hexagonal MoCoSi (P-62m); r2SCAN (remark: doubtful: the average over energy may be far from the value at the Fermi level itself, and can even change the other way); average DOS within approximately ±0.2 eV of the Fermi level: 0.905 states/eV per atom
BiSb3Se6 (Pm); r2SCAN+D3(BJ); formation enthalpy: -0.31 eV per atom
P (P2/m), -0.5% uniaxial strain along [010]; r2SCAN+D3(BJ) (remark: without LO-TO splitting); highest-frequency Γ mode without LO–TO splitting: 480 cm^-1; vs observed: unstrained P (orthorhombic A17 black phosphorus, Cmce): highest zone-centre phonon = 467 cm⁻¹ (Raman)
orthorhombic Pt2IrGe (Fmmm); LDA; average DOS within approximately ±0.2 eV of the Fermi level: 0.662 states/eV per atom
orthorhombic ordered TiSi0.5Ge0.5 (Pmmm); PET-OMAD-S (machine-learned potential); Hill-averaged shear modulus G_H: 37.60 GPa; E_Hill: 102.7 GPa; Poisson's ratio ν_H in the Hill approximation: 0.366; longitudinal wave speed c_L in a polycrystal: 5.684 km/s; transverse elastic wave velocity in the polycrystal: 2.614 km/s; Debye temperature derived from elastic moduli: 357.0 K
wurtzite CdO (P6_3mc); vdW-DF3-opt2 (remark: without LO-TO splitting); highest-frequency Γ mode without LO–TO splitting: 427 cm^-1; vs observed: CdO (rocksalt, Fm-3m): highest zone-centre phonon = 262 cm⁻¹ (infrared measurements)
cubic NbNi3 (Pm-3m); WC (remark: doubtful: the smearing may have much effect on the result); magnetic moment per atom: 0.00 μB per atom
cubic ScZnNiIn (F-43m); BLYP; formation enthalpy: -0.29 eV per atom
rhombohedral InGa6P7 (R3m), at 2 GPa; HSE06; calculated direct band gap: 2.073 eV
rhombohedral RbAcSeTe (R3m); PBEsol; elastic stiffness constant C33: 39.94 GPa; elastic stiffness constant C44: 16.78 GPa; Poisson's ratio ν_H in the Hill approximation: 0.262; longitudinal wave speed c_L in a polycrystal: 2.966 km/s; transverse elastic wave velocity in the polycrystal: 1.684 km/s; Debye temperature derived from elastic moduli: 165.0 K
monoclinic Mo3S4SeTe (Cm), at 2 GPa; LDA; calculated VBM–CBM gap: 0.55 eV
tetragonal SrCuO2, +1.2% uniaxial strain along [110]; PBEsol; electron-phonon resistivity at 300 K: 10.7 micro-ohm cm